[GFN1-xTB (tight binding)] ordered GaP0.875As0.125 in R3, rhombohedral, +1% biaxial strain parallel to (0001): strain energy = 1.527 meV per atom, direction-averaged in-plane stress σip (positive for tension) = 1.146 GPa
[PBEsol] Ba3Al2TiO8 in Cm, +0.5% biaxial strain in the (001) plane: average volume per atom = 14.7 Å³ per atom
[B3LYP] zinc-blende gallium arsenide: calculated Eg^dir = 1.591 eV; vs experiment: band gap = 1.43 eV (sphalerite, at Γ)
[PBE] MgZnO2 in P-4m2: K0 = 121 GPa
[SCAN] NbMoS2Se2 in P3m1 (remark: doubtful: it includes the strain energy of another functional's geometry): E_f = -0.91 eV/atom
[PET-OMat-S (machine-learned potential)] rock-salt cesium chloride in Fm-3m, cubic (remark: without LO-TO splitting): highest Γ-point phonon frequency = 87 1/cm; vs experiment: CsCl (Pm-3m): highest zone-centre phonon = 101 cm⁻¹ (film, far-infrared transmission)
[PBE] CuGaSiO4 in Cc, monoclinic: reciprocal of the direction-averaged inverse hole effective mass = 3.429 m0
[PBE+D3(BJ)] SnPtS4 in P-3m1, trigonal, +1.5% biaxial strain parallel to (0001): average volume per atom = 20.2 Å³ per atom